First-principles data

Ga2AlAs3 in I-4m2 by GFN1-xTB (tight binding) -> volume 23.2 Å³/atom
Ta2W3 in No. 166 by PET-OMat-S (machine-learned potential) -> volume 16.9 Å³/atom
antifluorite K2S, under 3 GPa pressure by PET-MAD-S 1.6 (machine-learned potential) -> volume 29.9 Å³/atom; vs measured: K2S (Fm-3m) at ambient pressure: volume 33.65 Å³/atom (diffraction)
Cd2STe in No. 115 by PBE+U -> volume 31.0 Å³/atom